Crystal; Symmetry; System; Method; Remark; Maximum local spin moment [μB]; measured
two-layer pseudowollastonite (CaSiO3); C2/c; Nb substituting for Si (site 1 of 2), 1 in 6; r2SCAN+rVV10; doubtful: differences from other cells or methods may come from unequal k-meshes, smearings or other settings; 0.435; -
Mg2MnCl6; -; freestanding sheet; DFT-LDA; -; 4.300; -
VNbO4; I41/a; (001) surface, 7.6 Å film; HSE06 hybrid DFT; -; 1.610; -
Pt6Pd6S23Cl; Cm; -; GGA-PBEsol; doubtful; 0.000; -
tetragonal SrMoO4; -; H(O), x_H = 12.5%; optB86b-vdW; doubtful: differences from other cells or methods may come from unequal k-meshes, smearings or other settings; 0.681; -
(10-10)-oriented trigonal RuCoCu surface; P-3m1; slab thickness = 6.7 Å; HSE12; -; 2.345; -
perovskite YTiO3; Pnma; -; LDA+U; -; 0.856; ordered moment 0.753 μB (for Ti, 2 K, neutron powder diffraction)
SrFe2OSe2; Pmmn; -; r2SCAN+rVV10; not the ground state; 3.326; ordered moment 3.5 μB (for Fe, 10 K, neutron powder diffraction)